DFT results

BEEF-vdW gives ScZn2 [P6/mmm] a volume of 17.8 Å³/atom.
When unstrained GaSe (P63/mmc) is measured, the volume is 24.24 Å³/atom (diffraction). PET-OMat-S+D3(BJ) (machine-learned potential) predicts that β-gallium selenide [P63/mmc] (under biaxial strain of +2% in the (10-10) plane) has a volume of 25.4 Å³/atom.
PET-OMAD-S (machine-learned potential) predicts that In2Ga2AsSbP2 [Pm] (at 2 GPa) has a volume of 24.5 Å³/atom.
HSE06 predicts that Pb2HgSnTe4 [P4mm] has a volume of 32.3 Å³/atom.
r2SCAN gives CsMgAuSe2 [P2/c] a volume of 30.2 Å³/atom.
Measurements on unstrained CdSe (P63mc) find a volume of 28.05 Å³/atom (diffraction). LDA predicts that cubic cadmium selenide [F-43m] (under biaxial strain of +2% in the (110) plane) has a volume of 27.5 Å³/atom.
PBEsol predicts that ZnAlAsS [R3m] (under biaxial strain of -2.4% in the (0001) plane) has a volume of 20.3 Å³/atom.
LDA predicts that Zr2Ta2Cu [I4/mmm] has a volume of 17.8 Å³/atom.
PBEsol predicts that BaAg2SiS4 [I222] has a volume of 22.2 Å³/atom.
r2SCAN+D4 gives Ga2Al3P4As [Imm2] a volume of 20.7 Å³/atom.
PBEsol predicts that Zn2SO [Pm] has a volume of 15.1 Å³/atom.
r2SCAN predicts that MoAl [Cmmm] has a volume of 15.1 Å³/atom.
r2SCAN predicts that BaCa3ZnAg [Imm2] has a volume of 33.4 Å³/atom.
WC predicts that Ti2Pd2LiAg [Amm2] has a volume of 15.3 Å³/atom.
N12 gives In3BAl2Sb6 [Pmm2] a volume of 29.4 Å³/atom.
r2SCAN+rVV10 gives Sr2TeI2 [P-3m1] (under biaxial strain of +1% in the (0001) plane) a volume of 42.6 Å³/atom.
r2SCAN-L predicts that Sr2Ru4Si3Ge [Amm2] has a volume of 18.7 Å³/atom.
PBEsol predicts that CsNbCl6 (cesium hexachloroniobate(V)) [R-3m] has a volume of 31.6 Å³/atom.
r2SCAN gives Hf2TiMnAl3 [P6mm] (-1% uniaxial deformation along [11-20]) (remark: doubtful) a volume of 17.2 Å³/atom.
PET-OMAD-S (machine-learned potential) gives CdZn5SSe5 [Cm] a volume of 22.7 Å³/atom.
BLYP predicts that BaVN3 [Cmcm] has a volume of 16.8 Å³/atom.
r2SCAN predicts that cubic double perovskite strontium aluminum niobate (under biaxial strain of +2% in the (001) plane) has a volume of 12.1 Å³/atom.
r2SCAN gives C40 niobium digermanide a volume of 16.2 Å³/atom.
BLYP gives HfAg2 [P4/nmm] (at 7.5 GPa) a volume of 19.1 Å³/atom.
BEEF-vdW gives CdAl4P4Te [R3m] a volume of 23.3 Å³/atom.
HISS gives Ti5Cu [Cmmm] a volume of 16.2 Å³/atom.
r2SCAN predicts that In2Ga2AlAs3P2 [Cm] has a volume of 23.9 Å³/atom.
LDA predicts that MgZnO2 [P-6m2] (+0.8% uniaxial strain along [1-100]) has a volume of 10.9 Å³/atom.
BEEF-vdW predicts that TiW2CN2 [Cm] has a volume of 10.2 Å³/atom.
GFN1-xTB (tight binding) gives GeSi5 [I-4m2] (at 2 GPa) a volume of 21.9 Å³/atom.
In the lab, HgI2 (Cmc21) at ambient pressure shows a volume of 40.75 Å³/atom (diffraction). HSE06+D3 predicts that HgI2 (mercuric iodide) [Cmc21] (at 0.5 GPa) has a volume of 40.3 Å³/atom.
PET-MAD-S 1.6 (machine-learned potential) gives Pd5Sn [C2/m] a volume of 15.7 Å³/atom.